Within r2SCAN+SOC, Ni substituting for Ge in A15 Mo3Ge [Pm-3n] (25% Ni) is found to have a N(E) within ~0.4 eV of E_F of 0.560 states/eV per atom.

the (110) Cu2PtCo2 surface [Immm, no. 71] (6.3 Å thick) was studied in r2SCAN meta-GGA, where its E_surf equals 1.62 J/m².

Te substituting for Br (5-fold site) in CsBeBr3 [C2/m] (1 in 24) was studied in MS-B86bl, where its total spin magnetic moment of the cell equals 1.002 μ_B and its maximum site-projected spin moment equals 0.456 μ_B.

A neutral vacant Nb site in Al2Pd9Nb [P4/mmm, no. 123] (cell size N_atoms = 48) was studied in r2SCAN meta-GGA, where its mean outward relaxation of the nearest neighbours around the defect equals 0.013 Å.

Within HSE06 hybrid DFT, a neutral As-on-In antisite defect in Al5InAs6 [C2, no. 5] (cell size N_atoms = 48) is found to have a mean outward relaxation of the nearest neighbours around the defect of -0.002 Å and a maximum host-atom displacement of 0.013 Å.

Within HISS+SOC, a film, in (311) orientation, of Al2Au (~13 Å thick) is found to have a theoretical band gap of 0.00 eV.

MoVS4 [Cm] was studied in HSE12, where its N(E) within ~0.2 eV of E_F equals 0.245 states/eV per atom.

Within HSE12s, the (101) PtCo surface [P4/nmm, no. 129] (10.0 Å thick) (remark: doubtful: it includes the strain energy of another functional's geometry) is found to have an E_surf of 0.91 J/m².

Within PET-OMAD-S (machine-learned potential), Sc6Se2TeS3 [C2] is found to have an arithmetic mean of the Voigt and Reuss shear moduli of 48.75 GPa, a Young's modulus E in the Hill approximation of 123.8 GPa, a highest Γ-point phonon frequency of the simulation cell of 384.8 cm⁻¹, a mixing enthalpy with respect to Immm Sc3SeS2 and Immm Sc3SeTe2 of 11.09 meV per atom, a Poisson's ratio (Voigt–Reuss–Hill average) of 0.270 and a longitudinal wave velocity of the polycrystalline aggregate of 5.723 km s⁻¹.

Al3NiIr2Ti3 [P-62m, no. 189] was studied in OFR2 (remark: doubtful: the average over energy may be far from the value at the Fermi level itself, and can even change the other way), where its N(E) within ~0.4 eV of E_F equals 0.424 states/eV per atom.

Within mBEEF, the (010) VRbO3 surface [Pbcm, no. 57] (22.6 Å thick) is found to have a theoretical band gap of 3.14 eV. Experiment gives bulk VRbO3 (Pbcm) a band gap of 3.1 eV (powder, 295 K, diffuse reflectance).

Ge substituting for In in Ba2InSbO6 [Fm-3m] (1 in 4) was studied in r2SCAN meta-GGA, where its cell length a equals 8.268 Å, its average bond length at the dopant site (6 nearest neighbors) equals 2.025 Å and its volume change per atom equals -0.992 %.

AgLuCs2Cl6 [Fm-3m, no. 225] was studied in HSE06 hybrid DFT, where its theoretical widest gap in the density of states around E_F equals 5.191 eV and its theoretical HOMO-LUMO energy gap ΔE_HL equals 5.191 eV.

RuCa4O6 [R-3c, no. 167] was studied in SevenNet-l3i5 (machine-learned potential), where its arithmetic mean of the Voigt and Reuss shear moduli equals 42.50 GPa, its Young's modulus E in the Hill approximation equals 112.7 GPa, its C11 equals 141.9 GPa, its C12 equals 80.89 GPa, its C13 equals 75.76 GPa and its C33 equals 245.0 GPa.

Within HISS, the (11-20) surface of NaTl2CrCl6 [P-3m1] (13.8 Å film) is found to have a maximum site-projected spin moment of 2.894 μ_B.

Within DFT-LDA, the (10-10) surface of BaNi2Si [R-3m] (11.6 Å film) is found to have a work function φ of 2.45 eV.

Within r2SCAN meta-GGA, HgSb2 [I41/amd, no. 141] is found to have an E_form of 0.15 eV/atom.

Within HSE06 hybrid DFT, the (100) ordered In0.5Al0.5S surface [I4/mcm, no. 140] (11.7 Å thick) is found to have a theoretical band gap of 0.37 eV.

CdGeO3 [C2/c] was studied in MACE-MPA-0 (machine-learned potential), where its E_form equals -1.61 eV/atom.

A neutral vacant Sn site (site 2 of 2) in a sheet of ordered Sn0.5Ge0.5Se (32-atom supercell, referenced to the pure elements) was studied in DFT (PBEsol), where its formation enthalpy equals 1.60 eV.

Substitutional Pt on the Fe site in GaNiFeNb [I-4m2, no. 119] (1 of 8 replaced) was studied in PBEsol+DMFT, where its maximum dynamically screened moment of a d shell in the paramagnetic state equals 0.489 μ_B and its maximum instantaneous local moment of a d shell equals 1.809 μ_B.

Within r2SCAN+SOC, Ti2Zr3Mg [P4/mmm, no. 123] (remark: doubtful: it includes the strain energy of another functional's geometry) is found to have an E_form of 0.03 eV/atom.

Within SG4, Rb4TeSSe4 [Cm, no. 8] is found to have a transverse sound velocity v_t of the polycrystalline aggregate of 1.452 km s⁻¹ and a Θ_D (elastic) of 148.9 K.

A neutral Mo-on-Ta antisite defect in Pt2Co4MoTa [Amm2, no. 38] (32-atom supercell, referenced to the pure elements) was studied in r2SCAN meta-GGA, where its formation enthalpy equals 1.28 eV.